Task: estimate the rev-vdW-DF2 result for NaLiNb2O6 in R3, No. 146.
Answer: computed widest gap near the Fermi level 3.152 eV and computed gap between filled and empty levels 3.152 eV

Q: What does r²SCAN give for the (100) In2AlAs3 surface in I-4m2, No. 119 (film thickness 8.5 Å)?
A: The ionization potential is 5.3 eV.

Task: estimate the MS2 result for TaMoC2 in P-6m2, No. 187.
Answer: density of states within about 0.4 eV of the Fermi level 0.513 states/eV per atom

Task: estimate the PET-OMat-S (machine-learned potential) result for a neutral Sb vacancy in Mo6GaSb in Pm-3, No. 200 (32-site supercell, all Δμ = 0 relative to the elemental phases).
Answer: formation energy 2.1 eV

Q: What does GGA-PBE give for a neutral Zr-on-Os antisite defect in OsZr in Pm-3m, No. 221 (Zr-rich environment, 32 atoms per supercell)?
A: The formation energy is 0.9 eV.

Task: estimate the PBE+D3(BJ) result for a two-dimensional structure of Pt3Te2 in I4/mmm, No. 139 (3-layer slab).
Answer: mean distance to the nearest neighbour 2.646 Å, height between the outermost atoms 21.61 Å and mean spacing of the layers 8.217 Å

Task: estimate the r²SCAN result for Sc2Al in P6_3/mmc, No. 194.
Answer: lattice constant a 4.892 Å and lattice constant c 6.167 Å
When Sc2Al (P63/mmc) is measured, a = 4.888, c = 6.166 Å (Ni2In type, powder, X-ray diffraction).

Q: What does GGA-PBE give for Sn3Ge6Se4S2Te3 in Cm, No. 8?
A: The energy of mixing from SnGe2Se2Te and SnGe2S2Te in the P3m1 structure is 0.430 meV/atom.

Task: estimate the SevenNet-l3i5 (machine-learned potential) result for the (110) surface of TiCoBi in F-43m (4.2 Å film).
Answer: surface energy 0.9 J/m2

Task: estimate the PET-MAD-S 1.6 (machine-learned potential) result for the (010) TaWMo surface in Fmm2, No. 42 (film thickness 9.2 Å).
Answer: surface energy 3.0 J/m2

Task: estimate the PBE+rVV10L result for the (001) surface of bcc Fe in Im-3m (9.9 Å film).
Answer: computed band gap 0.0 eV
In experiments on bulk Fe (Im-3m), the band gap is 0 eV (a metal, no gap).

Task: estimate the GGA-PBEsol result for Sr substituting for Rb in Rb in Im-3m (1 in 32).
Answer: density of states within about 0.4 eV of the Fermi level 0.911 states/eV per atom

Q: What does rev-vdW-DF2 give for a two-dimensional structure of chromium thiobromide (CrSBr) in Pmmn, No. 59 (1 layer thick)?
A: The computed band gap is 0.5 eV.
In the lab, CrSBr (Pmmn) shows an optical gap of 1.33 eV (film, 3 layers, 4 K, micro-photoluminescence).

Q: What does r²SCAN give for CaMgSe2 in P4/mmm, No. 123?
A: The density is 3.917 g/cm³, the mean distance to the nearest neighbour is 2.866 Å, the mean distance from Mg to its 6 nearest neighbours is 2.867 Å and the mean distance from Ca to its 6 nearest neighbours is 2.867 Å.

Task: estimate the DFT-LDA result for the (11-20) FeCo2 surface in P-6m2, No. 187 (film thickness 4.9 Å).
Answer: density of states within about 0.2 eV of the Fermi level 1.168 states/eV per atom, spin polarisation near the Fermi level -61.11 % and largest spin moment on one atom 2.749 μB

Task: estimate the PET-OMat-S (machine-learned potential) result for Al5GaAs2Sb4 in C2, No. 5.
Answer: formation energy -0.2 eV/atom

Task: estimate the GGA-PBE result for a neutral W vacancy in WVN2 in P63/mmc (32-atom cell).
Answer: mean outward shift of the defect site's first shell of neighbours -0.004 Å and largest shift of a host atom 0.093 Å

Task: estimate the r²SCAN+D3(BJ) result for a sheet of 1T-SnSe2 in P-3m1 (2 layers).
Answer: computed smallest direct gap 1.214 eV
Measurements on bulk SnSe2 (P-3m1) find a smallest direct gap of 1.62 eV (optical measurement).

Q: What does GGA-PBE give for the (010) M-yttrium orthotantalate surface (film thickness 11.1 Å)?
A: The computed smallest direct gap is 3.754 eV.
As measured, bulk YTaO4 (C2/c) has a band gap of 5.0 eV (transmittance).

Q: What does PET-OMat-S (machine-learned potential) give for In2Ga3AlN6 in P3m1, No. 156?
A: The elastic constant C44 is 71.34 GPa.

Q: What does GGA-PBEsol give for pyrochlore Sn2Ta2O7?
A: The formation energy is -2.3 eV/atom.

Task: estimate the GGA-PBE result for the (010) KEuAu2Al2 surface in Cm, No. 8 (film thickness 4.9 Å) (remark: doubtful).
Answer: density of states within about 0.2 eV of the Fermi level 0.754 states/eV per atom and spin polarisation near the Fermi level 33.85 %

Q: What does GGA-PBEsol give for the (11-20) surface of NiCoO2 in R-3m (8.3 Å film)?
A: The work function is 4.6 eV.

Q: What does GGA-PBE give for a sheet of Hf2Se3S?
A: The formation energy is -1.4 eV/atom.

Task: estimate the GGA-PBEsol result for the (11-20) hexagonal-diamond germanium surface (10.0 Å film with H-terminated surfaces).
Answer: distance between the film's outermost nuclei other than H 7.927 Å and shortest distance between two atoms other than H 2.436 Å

Task: estimate the r²SCAN result for a two-dimensional structure of Cr2I2ClBr3 (remark: doubtful).
Answer: electron effective mass 4.85 m_e

Task: estimate the HSE result for silicon(IV) oxide (SiO2) in C2, No. 5.
Answer: computed widest gap near the Fermi level 7.465 eV and computed gap between filled and empty levels 7.465 eV
As measured, SiO2 (amorphous, fused silica) has a band gap of 9.0 eV (298 K).

Q: What does GGA-PBEsol give for a Ni-for-Au substitution in A15 V3Au (1 out of 8)?
A: The lattice constant a is 4.783 Å, the mean distance from the doped site to its 12 nearest neighbours is 2.591 Å and the change in volume per atom is -1.386 %.

Task: estimate the PBE+D4 result for the (11-20) Zn3SSe2 surface in P3m1, No. 156 (film thickness 6.0 Å).
Answer: ionization potential 5.8 eV

Task: estimate the SevenNet-l3i5 (machine-learned potential) result for Zr2PtZn in P4mm.
Answer: elastic constant C44 43.18 GPa

Q: What does HSE06@PBE give for the (10-11) surface of CaCd2Sb2 in P-3m1 (10.6 Å film)?
A: The computed smallest direct gap is 1.296 eV.

Task: estimate the optB88-vdW result for a sheet of GeSb2Se2Te2 in R3m (2 layers) (remark: doubtful).
Answer: electron affinity 4.8 eV